Simulation summary

We ran r²SCAN on C2Na2O6Sr (space group R-3) and found that its net magnetization is 0.00 μB/atom.
When CaNbO2N (space group Cc) is calculated with HSE06, the calculated Eg^dir is 3.41 eV.
We ran HSE06 on AlO4Sb (space group P2/c) and found that its formation energy from the elements is -2.13 eV atom⁻¹.
When AuGe2ScSe4 (space group I4/mmm) is calculated with r²SCAN+rVV10, the density is 6.73 g/cm³, the formation energy with respect to competing phases is 178 meV per atom, the cohesive energy of the solid is 3.96 eV atom⁻¹ and the total density of states (TDOS) at EF is 0.16 per eV per atom.
We ran r²SCAN+U+rVV10 on the cesium manganese chromium bromide CsMnCrBr6 (space group R3) and found that its net magnetization is 0.89 μB/atom.
We ran r²SCAN on the sodium lithium oxide NaLiO2 (space group P6_3/mmc) and found that its formation energy from the elements is -1.39 eV atom⁻¹.
When CNaNb2S2 (space group P-3m1) is calculated with PBEsol, the ρ(300 K) for 8 nm × 8 nm wire is 52.3 uOhm cm.
We ran r²SCAN on AcO4P (space group P6_222) and found that its volume per atom is 17.6 A^3/atom.
When PtBe intermetallic (space group Pm-3m) is calculated with r²SCAN, the net magnetization is 0.00 μB/atom.
When Ag2CdTiS4 (space group I-4) is calculated with r²SCAN+rVV10, the volume per atom is 23.0 A^3/atom.
In the lab, MgInBr3 (Pnma) shows a volume of 28.69 Å³/atom (diffraction). When the magnesium indium bromide MgInBr3 (space group R-3) is calculated with optB86b-vdW, the volume per atom is 31.8 A^3/atom.
We ran derived from perturbation theory for the dielectric response (r²SCAN) on As3PS6 (space group P1) and found that its Δn (in-plane) is 0.287.
We ran r²SCAN on ScCoH3 (space group Pm-3m) and found that its calculated energy band gap is 0.00 eV.
When Ti2PH2 (space group P-3m1) is calculated with PBEsol, the logarithmically averaged phonon energy ħω_log is 31.3 meV and the product λ⟨ω²⟩ of EPC constant and mean square phonon frequency is 722 meV².
When the potassium lead oxide K2Pb2O3 (space group I2_13) (temperature: 300) is calculated with Boltzmann equation in PET-MAD, on a structure that the potential relaxed and DFT didn't, the directionally averaged lattice contribution to the thermal conductivity at 300 K (MLFF + BTE) is 0.85 W/(m·K), the lattice contribution to the thermal conductivity at 300 K, maximum over all directions (Boltzmann transport, machine-learnt potential) is 0.85 W/(m·K), the smallest eigenvalue of κ_lat (ML potential, phonon BTE, T = 300 K) is 0.85 W/(m·K), the κL,max/κL,min at 300 K (MLIP, BTE) is 1.00, the orientation-averaged phonon thermal conductivity at 300 K excluding phonon-isotope scattering (BTE with MLIP force constants) is 0.85 W/(m·K) and the phonon ⟨Γ/ω⟩ at 300 K (MLIP, BTE) is 6.7 %.
When Bi2CCa6O (space group Fm-3m) is calculated with r²SCAN+rVV10, the calculated energy band gap is 0.77 eV.